When Sn2Ge8Se3S3Te4 [Amm2, No. 38] is calculated with r²SCANh (remark: doubtful), the theoretical band-gap energy is 0.59 eV. We ran HISS on the (001) surface of Au12Ge [Im-3] (11.5 Å film) and found that its work function is 5.01 eV. When the Sc2Mn2Ga2C (010) surface [C2/m, No. 12] (4.9 Å thick layer) is calculated with PBEsol, the density of states N(E) averaged over approximately E_F ± 0.2 eV is 0.829 states/eV per atom, the spin polarization near the Fermi level is -18.20 % and the maximum atom-resolved spin moment is 2.173 μB. When the point defect V_N^{×} (site 4 of 4) in Y3Sc5N8 [P2/m, No. 10] (32-site supercell, all Δμ = 0 relative to the elemental phases) is calculated with HSE06 (remark: doubtful: it includes the strain energy of another functional's geometry), the ΔE_f is 3.66 eV. We ran r2SCAN on the point defect Cl_F (site 3 of 3) in Ge2ZrF8 [C2/m, No. 12] (sublattice concentration 1/32) (remark: doubtful: it includes the strain energy of another functional's geometry) and found that its substitutional energy is 2.00 eV. When a (110)-oriented film of Co2GaAl (about 8 Å thick, with hafnium in place of the outermost aluminum) is calculated with HSE06, the density of states N(E) averaged over approximately E_F ± 0.2 eV is 0.228 states/eV per atom. We ran MACE-MPA-0 (machine-learned potential) on Ta5Nb2C7 [R-3m, No. 166] and found that its bulk modulus is 369 GPa. We ran HSE06 on Ga4Al2PAs5 [P1, No. 1] and found that its theoretical width of the largest electronic gap close to E_F is 1.849 eV and its theoretical electronic gap between occupied and empty levels is 1.849 eV. We ran HSE06 on the point defect Re_Ge in wurtz-stannite Ag2CdGeS4 (sublattice concentration 1/4) (remark: doubtful) and found that its theoretical width of the largest electronic gap close to E_F is 0.870 eV. Measurements on undoped Ag2CdGeS4 (Pna21) find a band gap of 2.32 eV (UV/vis/NIR diffuse reflectance). We ran HSE06 on the alpha-LiN3 (010) surface (11.5 Å thick layer) and found that its γ_surf is 0.15 J/m^2. We ran PBEsol on CoCu6Al3 [P3m1, No. 156] and found that its density of states N(E) averaged over approximately E_F ± 0.4 eV is 0.448 states/eV per atom, its spin polarization near the Fermi level is -23.91 % and its maximum atom-resolved spin moment is 1.014 μB. When the point defect Sn_I^{×} in Cs2SnCl2I2 [I4/mmm, No. 139] (supercell of 35 atoms) is calculated with r2SCAN, the maximum host-atom displacement is 0.191 Å.